Simulation summary

We ran HSE06 on monoclinic Mg2GeSiN4 (Pc) and found that its ΔEf is -0.94 eV/atom.

When monoclinic Ge2TeS2 (Cc) is calculated with r²SCAN+rVV10, the ΔEf is -0.11 eV/atom.

When trigonal BaCd2Cl6 (P-31m) is calculated with r²SCAN+rVV10, the ΔEf is -1.92 eV/atom.

In experiments on Al4CO4 (Cmc21), the formation enthalpy is -2303 kJ/mol (powder, 298.15 K, vapour pressure measurements). When orthorhombic Al4CO4 (Cmc2_1) is calculated with SCAN, the ΔEf is -2.55 eV/atom.

When monoclinic CsSc2Cl7 (P2_1/m) is calculated with r²SCAN+rVV10, the ΔEf is -2.51 eV/atom.

We ran r²SCAN+rVV10 on monoclinic LiAl2Te3I (Cm) and found that its ΔEf is -0.75 eV/atom.

When monoclinic Rb2GeTe4 (P2_1/c) is calculated with HSEsol, the ΔEf is -0.63 eV/atom.

When orthorhombic Ca2Pd2Ge (Fdd2) is calculated with r2SCAN, the ΔEf is -0.82 eV/atom.